Simulation summary

1. MnSb2O6 (space group P-31m): r2SCAN+U gap slope with pressure -30.2 meV/GPa, calculated gap slope with log volume 3.54 eV, calculated least direct gap slope with log volume 3.54 eV, log moment slope with log volume 0.04, hydrostatic bulk modulus 117 GPa
2. EuI2 (space group Pnma, orthorhombic): r2SCAN+rVV10 gap slope with pressure -137 meV/GPa, calculated gap slope with log volume 2.73 eV, calculated least direct gap slope with log volume 2.73 eV, log moment slope with log volume 0.00, hydrostatic bulk modulus 20.0 GPa
3. CaCO3 (space group P-1, triclinic): r²SCAN gap slope with pressure -3.8 meV/GPa, calculated gap slope with log volume 0.21 eV, calculated least direct gap slope with log volume 0.07 eV, hydrostatic bulk modulus 55.3 GPa [lab value: CaCO3 (R-3c): bulk modulus 76.1 GPa (Brillouin spectroscopy)]
4. Rb2CuAuS2 (space group C2/m, monoclinic): r2SCAN+rVV10 gap slope with pressure -61.7 meV/GPa, calculated gap slope with log volume 1.11 eV, calculated least direct gap slope with log volume 1.12 eV, hydrostatic bulk modulus 18.0 GPa
5. AgAsO4 (space group C2/c): r²SCAN gap slope with pressure 44.3 meV/GPa, calculated gap slope with log volume -1.07 eV, calculated least direct gap slope with log volume -1.22 eV, hydrostatic bulk modulus 24.2 GPa
6. Li3AlAs2 (space group Ibam): r²SCAN gap slope with pressure -33.2 meV/GPa, calculated gap slope with log volume 1.19 eV, calculated least direct gap slope with log volume 0.05 eV, hydrostatic bulk modulus 35.9 GPa
7. Ba3SbBO3 (space group P6_3/mmc, hexagonal): r2SCAN+rVV10 gap slope with pressure -46.8 meV/GPa, calculated gap slope with log volume 2.28 eV, calculated least direct gap slope with log volume 1.35 eV, hydrostatic bulk modulus 48.6 GPa
8. C18H12CrF6 (space group P-1, triclinic): r2SCAN+rVV10 gap slope with pressure 43.5 meV/GPa, calculated gap slope with log volume -0.54 eV, calculated least direct gap slope with log volume -0.60 eV, hydrostatic bulk modulus 12.4 GPa
9. MnAlO3 (space group P-1, triclinic): r2SCAN+U gap slope with pressure -4.1 meV/GPa, calculated gap slope with log volume 0.84 eV, calculated least direct gap slope with log volume 1.21 eV, log moment slope with log volume 0.27, hydrostatic bulk modulus 206 GPa
10. C26H16N6 (space group P-1, triclinic): r2SCAN+rVV10 gap slope with pressure -48.7 meV/GPa, calculated gap slope with log volume 0.56 eV, calculated least direct gap slope with log volume 0.40 eV, hydrostatic bulk modulus 11.4 GPa
11. 6H-ZnSe: r²SCAN gap slope with pressure 66.0 meV/GPa, calculated gap slope with log volume -4.30 eV, calculated least direct gap slope with log volume -4.30 eV, hydrostatic bulk modulus 65.1 GPa [lab value: ZnSe (F-43m): pressure slope of the gap 70 meV/GPa (direct gap E0); ZnSe (zincblende, F-43m): bulk modulus 62 GPa (ultrasonic)]
12. TlLuSe2 (space group R-3m): r2SCAN+rVV10 gap slope with pressure -34.5 meV/GPa, calculated gap slope with log volume 1.66 eV, calculated least direct gap slope with log volume 0.05 eV, hydrostatic bulk modulus 48.1 GPa
13. La3AsO3 (space group C2/m, monoclinic): r²SCAN gap slope with pressure 2.8 meV/GPa, calculated gap slope with log volume -0.24 eV, calculated least direct gap slope with log volume -0.15 eV, hydrostatic bulk modulus 87.5 GPa
14. PtP2O6F2 (space group P-3): r2SCAN+rVV10 gap slope with pressure 19.9 meV/GPa, calculated gap slope with log volume -0.62 eV, calculated least direct gap slope with log volume -0.67 eV, hydrostatic bulk modulus 31.0 GPa
15. Ag2TeSe2S (space group Cc, monoclinic): r2SCAN+rVV10 gap slope with pressure -427 meV/GPa, calculated gap slope with log volume 4.70 eV, hydrostatic bulk modulus 11.0 GPa
16. C36H34O2 (space group P-1, triclinic): r2SCAN+rVV10 gap slope with pressure -77.8 meV/GPa, calculated gap slope with log volume 0.99 eV, calculated least direct gap slope with log volume 0.46 eV, hydrostatic bulk modulus 12.7 GPa
17. olivine-type NaYbGeO4: r²SCAN gap slope with pressure 8.4 meV/GPa, calculated gap slope with log volume -0.85 eV, calculated least direct gap slope with log volume -0.84 eV, log moment slope with log volume 0.01, hydrostatic bulk modulus 101 GPa
18. AgRhF4 (space group P2_1/c, monoclinic): r²SCAN gap slope with pressure 15.7 meV/GPa, calculated gap slope with log volume -0.90 eV, calculated least direct gap slope with log volume -1.39 eV, hydrostatic bulk modulus 57.7 GPa
19. Rb5GeP3 (space group Pnma): r2SCAN+rVV10 gap slope with pressure 15.0 meV/GPa, calculated gap slope with log volume -0.30 eV, hydrostatic bulk modulus 20.3 GPa
20. MoSeS (space group P-3m1, trigonal): r2SCAN+rVV10 gap slope with pressure -121 meV/GPa, calculated gap slope with log volume 4.20 eV, calculated least direct gap slope with log volume -0.41 eV, hydrostatic bulk modulus 34.6 GPa
21. La3ZnAlS7 (space group P63): r²SCAN gap slope with pressure -43.5 meV/GPa, calculated gap slope with log volume 2.50 eV, calculated least direct gap slope with log volume 2.35 eV, hydrostatic bulk modulus 57.4 GPa
22. Ra2LaTaO6 (space group C2/m, monoclinic): r²SCAN gap slope with pressure 12.5 meV/GPa, calculated gap slope with log volume -1.62 eV, calculated least direct gap slope with log volume -3.03 eV, hydrostatic bulk modulus 130 GPa
23. beta-SnB4O7: r²SCAN gap slope with pressure 0.8 meV/GPa, calculated gap slope with log volume -0.12 eV, calculated least direct gap slope with log volume -1.32 eV, hydrostatic bulk modulus 146 GPa
24. BaPt4As6 (space group C2/c, monoclinic): r²SCAN gap slope with pressure 11.0 meV/GPa, calculated gap slope with log volume -1.37 eV, calculated least direct gap slope with log volume -2.02 eV, hydrostatic bulk modulus 124 GPa
25. Ag2CuNiF6 (space group P21/c): r2SCAN+U gap slope with pressure -26.3 meV/GPa, calculated gap slope with log volume 2.19 eV, calculated least direct gap slope with log volume 2.19 eV, log moment slope with log volume 0.06, hydrostatic bulk modulus 83.5 GPa
26. K2MoO4 (space group C2/m, monoclinic): r²SCAN gap slope with pressure 11.1 meV/GPa, calculated gap slope with log volume -0.35 eV, calculated least direct gap slope with log volume -0.18 eV, hydrostatic bulk modulus 31.9 GPa
27. C9H10N4O3 (space group P-1, triclinic): r2SCAN+rVV10 gap slope with pressure -105 meV/GPa, calculated gap slope with log volume 1.30 eV, calculated least direct gap slope with log volume 1.41 eV, hydrostatic bulk modulus 12.3 GPa
28. Sr2CuWO6 (space group C2/m, monoclinic): r²SCAN gap slope with pressure -37.6 meV/GPa, calculated gap slope with log volume 4.74 eV, calculated least direct gap slope with log volume 4.31 eV, log moment slope with log volume 0.14, hydrostatic bulk modulus 126 GPa
29. Na4CuAgAs2 (space group C2/m, monoclinic): r²SCAN gap slope with pressure -13.8 meV/GPa, calculated gap slope with log volume 0.45 eV, calculated least direct gap slope with log volume -0.05 eV, hydrostatic bulk modulus 32.9 GPa
30. La4N2Te3 (space group C2/m, monoclinic): r2SCAN+rVV10 gap slope with pressure -36.5 meV/GPa, calculated gap slope with log volume 1.72 eV, calculated least direct gap slope with log volume 3.77 eV, hydrostatic bulk modulus 47.2 GPa
31. AgInTe2 (space group Pna2_1, orthorhombic): r2SCAN+rVV10 gap slope with pressure 51.7 meV/GPa, calculated gap slope with log volume -2.27 eV, calculated least direct gap slope with log volume -2.27 eV, hydrostatic bulk modulus 44.0 GPa [lab value: AgInTe2 (I-42d): bulk modulus 34.01 GPa (powder)]
32. Rb5OIBr2 (space group Immm, orthorhombic): r2SCAN+rVV10 gap slope with pressure 19.1 meV/GPa, calculated gap slope with log volume -0.29 eV, calculated least direct gap slope with log volume -0.29 eV, hydrostatic bulk modulus 15.1 GPa